Computed values

Calculations on YSn3Te4 (Pm-3m) with r²SCAN yield an atomic volume of 32 A^3/atom.

Calculations on Ca2PtAg (Fm-3m) with r²SCAN yield an atomic volume of 23 A^3/atom.

With r²SCAN, we obtain for SmCrSe3 (Pnma) an atomic volume of 22 A^3/atom.

With r2SCAN+rVV10, we obtain for Cu3HgTeI3 (C2221) an atomic volume of 29 A^3/atom.

Calculations on HgTeO3 (Pnma) with r²SCAN yield an atomic volume of 16 A^3/atom.

Calculations on D022 NbNi3 with r²SCAN yield an atomic volume of 12 A^3/atom. In the lab, it shows a volume of 12.14 Å³/atom (diffraction).

Calculations on Ni3Ga4Si3 (Im-3m) with r²SCAN yield an atomic volume of 14 A^3/atom.

Calculations on RbScW2O8 (P-3m1) with r²SCAN yield an atomic volume of 19 A^3/atom.

With PBEsol, we obtain for SrNi2P2 (I4/mmm) an atomic volume of 15 A^3/atom.

With HSE06+D3, we obtain for YCu2ScTe4 (P3m1) an atomic volume of 26 A^3/atom.

Calculations on RbCaAg2Te4 (I4mm) with r2SCAN+rVV10 yield an atomic volume of 30 A^3/atom.

Calculations on SrCuSeF (P4/nmm) with HSE06 yield an atomic volume of 18 A^3/atom. Measurements on it find a volume of 18.25 Å³/atom (diffraction).

Calculations on PbS2 (I4/mcm) with r²SCAN yield an atomic volume of 24 A^3/atom.

Calculations on Zr3Bi (Pm-3n) with r2SCAN+rVV10 yield an atomic volume of 23 A^3/atom.

With r2SCAN+rVV10, we obtain for NiAs-type CoSb an atomic volume of 16 A^3/atom. Experiment gives CoSb (P63/mmc) a volume of 17.03 Å³/atom (diffraction).

Calculations on KY(CN2)2 (R-3m) with r²SCAN yield an atomic volume of 16 A^3/atom.

With r²SCAN, we obtain for NaOs2Si2 (I4/mmm) an atomic volume of 16 A^3/atom.

Calculations on RbI2F (P4/mmm) with r2SCAN+rVV10 yield an atomic volume of 34 A^3/atom.

Calculations on KPH2 (P21/m) with r2SCAN+rVV10 yield an atomic volume of 20 A^3/atom.

With r²SCAN, we obtain for CsTlWO4 (C2/m) an atomic volume of 21 A^3/atom.

With r²SCAN, we obtain for LiAlF4 (Cmc21) an atomic volume of 11 A^3/atom.

With PBEsol, we obtain for La2Cu (C2/m) an atomic volume of 28 A^3/atom.

Calculations on K2ZnOS (Ima2) with r²SCAN yield an atomic volume of 22 A^3/atom.

With r²SCAN, we obtain for Li2ZnAl2O5 (P21) an atomic volume of 10 A^3/atom.